First-principles data

| Formula | Space group | Case | experimental value | Functional | Computed bandgap [eV] |
|---|---|---|---|---|---|
| NaBrF2 | P6_3/mmc | pressure: 16 GPa | - | DFT (LDA) | 0.36 |
| AlCuMg | Imma | - | - | HISS | 0.00 |
| AgYSr2Se4 | P2/m | pressure: 4 GPa | - | DD-PBE0 | 1.53 |
| TaTiSi | P4/nmm | - | - | MS2 | 0.00 |
| Zn3Cd2S4Te | R3m | in the unit cell of Mg2Zn3S4Te | - | hybrid DFT (HSE06) | 0.55 |
| TaPt | P4/mmm | - | TaPt (phase not stated): band gap 0 eV (a metal, no gap) | HSE12 | 0.00 |
| Ce2N2S | P-3m1 | in the unit cell of Ce2N2Se | - | PBEsol+SOC | 0.80 |
| FeAgO2 | I-42d | - | FeAgO2 (3-layer polytype, R-3m): optical gap 1.82 eV (powder, diffuse reflectance) | DFT (r2SCAN) | 0.95 |